First-principles data

In the lab, PbHfO3 (Pbam) shows a volume of 14.12 Å³/atom (diffraction). At the r²SCAN+rVV10 level, cubic PbHfO3 (Pm-3m) shows a cell volume per atom of 14.0 Å3/atom. According to r²SCAN+rVV10, ZnGe2S3 (P3m1) has an E_form of -0.41 eV/atom. At the r²SCAN, averaged at 300 K level, AlGeSe (R-3m) shows a direction-averaged hole mass of 0.41 m_0. At the r2SCAN level, K4SeS (P4/mmm) shows a mass per unit volume of 2.07 g/cm³, an energy above the convex hull of competing phases of 3 meV/atom and a cohesive energy of 2.76 eV/atom. At the r2SCAN level, Ni2Ge (Pnma) shows a cell volume per atom of 11.6 Å3/atom. According to HSE06, cubic K3Bi has a computed VBM–CBM gap of 0.78 eV. According to r²SCAN+rVV10, Ca3LaBi2 intermetallic (I4mm) has a mass per unit volume of 5.69 g/cm³, a cohesive energy of 3.56 eV/atom and a total density of states (TDOS) at EF of 0.441 per eV per atom. At the r²SCAN+rVV10 level, ScIn3Cl6 (P21/c) (no spin) shows an E_form of -1.60 eV/atom. At the r²SCAN+rVV10 level, RbSO4F (P-1) shows a mass per unit volume of 3.24 g/cm³, an energy above the convex hull of competing phases of 279 meV/atom and a cohesive energy of 3.78 eV/atom. According to PBEsol, CaYPo2 (R-3m) has a cell volume per atom of 31.7 Å3/atom. At the HSE06 level, CdHTeF (P6cc) shows a computed VBM–CBM gap of 1.64 eV. At the r2SCAN level, the barium osmium nitride Ba2OsN4 (P2_1/m) shows a cell volume per atom of 19.9 Å3/atom.